First-principles data

We ran PET-OMAD-S (machine-learned potential) on A-type La2O3 (remark: doubtful: it relaxed to a cell whose proportions differ from the given one's by over 8%) and found that its volume is 15.8 Å3/atom. In experiments on La2O3 (Ia-3), the volume is 18.62 Å³/atom (diffraction). When RuPtAgAl [#216] is calculated with PET-OMAD-S (machine-learned potential), the volume is 14.6 Å3/atom.